Formula; Symmetry; Case; experiment; Method; Result
hexagonal MoN₂Ti; P6̄m2, No. 187; at 9 GPa; -; GGA-PBE; ΔV/V -2.748 %
tetragonal CMo₂NTi₂; I4̄m2, No. 119; -; -; GGA-PBEsol; V/N 12.4 Å³/atom
trigonal CdSb₂Sn; P3m1, No. 156; +3% axial strain along [0001] at fixed cross-section; -; SevenNet-0 (machine-learned potential); "strain energy 4.814 meV per atom; uniaxial stress (tension positive) 1.426 GPa"
cubic NZr; -; -; volume 11.99 Å³/atom (diffraction); rev-vdW-DF2; V/N 12.1 Å³/atom